formula  symmetry  case  theory  remark  result  experiment
K2PdF4 (potassium tetrafluoropalladate(II))  P4/mmm  -  r²SCAN  -  volume 18.2 Å³ per atom  -
Ni2CoO5B  P2/m  -  r²SCAN  -  volume 8.9 Å³ per atom  -
MnC3S  Pmm2  -  r2SCAN+rVV10  -  density 2.83 g/cm³; energy above competing phases 70 meV/atom; cohesive energy 6.30 eV/atom; states at Fermi level 0.00 per eV per atom  -
FeMnLa2Si2  P-4m2  -  r²SCAN  the magnetic order is undecided  magnetic moment 0.18 μB per atom  -
Co2SiP  P21/c  -  r²SCAN  -  volume 11.3 Å³ per atom  -
spinel cadmium chromium selenide  Fd-3m  -  r2SCAN+rVV10  -  theoretical least direct gap 1.04 eV  band gap 1.3 eV (300 K)
Au3CsSe2  P-3m1  -  r2SCAN+rVV10  -  volume 29.3 Å³ per atom  volume 29.64 Å³/atom (diffraction)
Re2UC2  P-3m1  -  r²SCAN  -  largest atomic moment 1.44 μB; magnetisation 0.00 T; size of the spin polarisation at Fermi level 0.0 %; lead of parallel spins over the best other order -7.2 meV per magnetic atom  -
Ta5Ce2O9  P4/mmm  -  GGA-PBE  -  density 10.55 g/cm³; energy above competing phases 204 meV/atom; cohesive energy 7.26 eV/atom; states at Fermi level 1.31 per eV per atom  -
Pd2RhHf2Si2  Pbam  -  GGA-PBE  -  theoretical band gap 0.00 eV  -
Y4Te3S4  C2/m  -  HSEsol  -  theoretical least direct gap 2.09 eV; density 4.87 g/cm³; energy above competing phases 1 meV/atom  -
TiNiLi2O4  I4/mmm  -  r2SCAN+U  -  magnetic moment 0.00 μB per atom  -
K4V2O7 (potassium pyrovanadate)  P-1  -  r²SCAN  -  formation energy -2.47 eV per atom  -
NiGdBa2O6  Fm-3m  -  r2SCAN+U  -  formation energy -2.40 eV per atom  -
GaCrV2O6  R3  element: V  PBEsol+U+V  -  mean U by linear response 5.92 eV; mean V to the ligands by linear response 0.98 eV; d share of the valence-band top by PBEsol+U+V 47 %  -
SiO4H4  I41/a  -  r2SCAN+rVV10  -  volume 8.9 Å³ per atom  -
Ni2KO4  P21/m  -  r2SCAN+rVV10  -  formation energy -1.31 eV per atom  -
Rh3Y2Si  R-3m  compare: mixture  RPBE against the same mixture  -  energy in RPBE above the mixture of its competing phases 26 meV per atom  -
LuLaS3  Cmcm  -  r²SCAN  -  magnetic moment 0.00 μB per atom  -
CuSr2F6  Cmce  -  r²SCAN  -  volume 13.3 Å³ per atom  volume 14.88 Å³/atom (diffraction)
BiCl3 (bismuth chloride)  R-3  -  HSE06+D3  -  theoretical least direct gap 4.13 eV; density 4.32 g/cm³; energy above competing phases 25 meV/atom  BiCl3 (phase not stated): density 4.7 g/cm³ (298 K)
MnNi4O5  C2/m  -  r2SCAN+U  -  density 6.48 g/cm³; energy above competing phases 8 meV/atom  -
Li4Ba3As4  Immm  -  HSE  -  formation energy -1.06 eV per atom  -
simmonsite AlLiNa2F6  -  -  HSE  -  theoretical band gap 10.09 eV  -